Calculated properties

compound, space group, system, theory, remark, volume [Å³ per atom], experimental value
monoclinic GaSCl, P21/m, -, r2SCAN+D3(BJ), -, 24.1, -
monoclinic Ca4PCl5, C2/m, under uniaxial strain of +2% in the [100] direction, MACE-MPA-0 (machine-learned potential), -, 29.2, -
monoclinic MgGa2Se2Te2, C2, -, MACE-MPA-0 (machine-learned potential), -, 29.9, -
tetragonal Li2BaAsP, I4mm, -, PET-OMat-S (machine-learned potential), -, 21.5, -
MgTiPt2, P4/mmm, -, r2SCAN+D3(BJ)-ATM, -, 15.3, -
cubic BaMoO3, -, -, DFT-PBEsol, -, 12.9, -
tetragonal TaNbCo4Al6, I4/mmm, -, DFT-PBEsol, -, 12.9, -
trigonal S (sulphur), P3221, -, PET-OMat-S+D3(BJ) (machine-learned potential), doubtful: it relaxed to a cell whose proportions differ from the given one's by over 8%, 23.3, "S (Fddd): volume = 25.76 Å³/atom (298 K, diffraction)"
trigonal InGa7Se6S2, P3m1, at 1.5 GPa, PET-OMAD-S+D3(BJ) (machine-learned potential), -, 21.9, -
orthorhombic SnGe4Si, Imm2, at 3 GPa, DFT (r2SCAN), -, 23.3, -
tetragonal Pt2Pd, I4/mmm, -, PET-MAD-S 1.6 (machine-learned potential), -, 15.2, -
rhombohedral Ba2GeI6, R-3m, -, r2SCAN+D3(BJ), -, 46.3, -